DFT results

r²SCAN+rVV10 run on trigonal MnNiSb2 (P-3m1, no. 164) finished: crystallographic density D_x = 7.82 g/cc, formation energy with respect to competing phases = 64 meV atom⁻¹, cohesive energy = 3.71 eV atom⁻¹, N(E_F) = 0.57 per eV per atom
r2SCAN run on spinel MnFe2O4 (Fd-3m) finished: crystallographic density D_x = 5.06 g/cc, formation energy with respect to competing phases = 1 meV atom⁻¹, cohesive energy = 5.21 eV atom⁻¹, N(E_F) = 0.03 per eV per atom; vs lab value: density = 5.1 g/cm³ (jacobsite)
r2SCAN run on monoclinic Na2CdIrO4 (P2/m, no. 10) finished: crystallographic density D_x = 7.20 g/cc, formation energy with respect to competing phases = 37 meV atom⁻¹, cohesive energy = 4.02 eV atom⁻¹
PBE run on monoclinic Li2Mn3F12 (C2, no. 5) finished: crystallographic density D_x = 3.49 g/cc, formation energy with respect to competing phases = 47 meV atom⁻¹, cohesive energy = 4.22 eV atom⁻¹
r2SCAN run on tetragonal CsNa2 (I4_1/amd, no. 141) finished: volume per atom = 66.5 Å³/atom
the learned potential PET-OMATPES, at its own relaxed structure and not DFT's run on orthorhombic NiGeAs (Cmcm, no. 63) finished: mean atomic volume of the MLFF-optimized structure = 16.35 Å³/atom, MLIP formation energy (MLIP-relaxed structures) = 0.064 eV atom⁻¹, ML-potential decomposition energy (negative if stable, all structures relaxed with the same potential) = 295 meV atom⁻¹
r²SCAN+rVV10 run on rhombohedral Pb2LaF7 (R-3m, no. 166) finished: ΔH_f = -3.34 eV atom⁻¹
HSE06+D3 run on orthorhombic SiS2 (silicon disulfide) (Pna2_1, no. 33) finished: volume per atom = 20.7 Å³/atom; vs lab value: SiS2 (I-42d): volume = 21.34 Å³/atom (diffraction)
r²SCAN+rVV10 run on hexagonal LiF (lithium fluoride) (P6_3/mmc, no. 194) finished: ΔH_f = -3.17 eV atom⁻¹; vs lab value: LiF (cubic, Fm-3m): formation enthalpy = -612.1 kJ/mol (298 K)
r2SCAN run on cubic V6PdSi (Pm-3, no. 200) finished: maximum local magnetic moment = 0.29 μB, μ_0M_s = 0.27 T, Fermi-level spin polarization magnitude = 34 %, energy by which FM order is favored over the best competing order = 3.6 meV per magnetic atom
r2SCAN run on tetragonal Ca2C3 (I4/mmm, no. 139) finished: theoretical band gap = 0.47 eV
r2SCAN run on tetragonal YCd2 (P4/nmm, no. 129) finished: bulk modulus K = 63 GPa
r2SCAN run on MgFeNi2B2 (P62) finished: bulk modulus K = 185 GPa
r²SCAN+rVV10 run on Rb6O(O2)2 (R-3) finished: magnetization M = 0.00 μB per atom
r²SCAN+rVV10 run on tetragonal Na2Tl2SI2 (I4/mmm, no. 139) finished: crystallographic density D_x = 5.04 g/cc, formation energy with respect to competing phases = 78 meV atom⁻¹, cohesive energy = 2.79 eV atom⁻¹
DD-r²SCANH run on monoclinic BeCO3 (beryllium carbonate) (Cc, no. 9) finished: theoretical band gap = 10.51 eV
HSE06 run on orthorhombic BaThBr6 (Pmma, no. 51) finished: theoretical E_g (direct) = 4.01 eV
a fit to the RPA's screening (on r²SCAN's bands) run on trigonal Na2SrSe2 (P-3m1, no. 164) finished: screening parameter μ = 1.14 Å⁻¹
r²SCANh run on tetragonal AcO(N3) (I4/mmm, no. 139) finished: theoretical band gap = 3.50 eV
r²SCAN+U run on orthorhombic Mn2F5 (Imma, no. 74) finished: magnetization M = 0.00 μB per atom
PBE run on monoclinic Lu2NiMnO6 (P2_1/c, no. 14) finished: maximum local magnetic moment = 2.40 μB, μ_0M_s = 0.00 T, energy by which FM order is favored over the best competing order = -19 meV per magnetic atom; vs lab value: saturation moment per atom = 0.52 μB (2.5 K, magnetometry)
HSE06 run on orthorhombic RbBr3 (rubidium tribromide) (Pnma, no. 62) finished: theoretical band gap = 3.26 eV
PBE run on tetragonal Si7B (I-42m, no. 121) finished: magnetization M = 0.00 μB per atom
PBE run on tetragonal HfMo4Si3 (I4/mcm, no. 140) finished: magnetization M = 0.00 μB per atom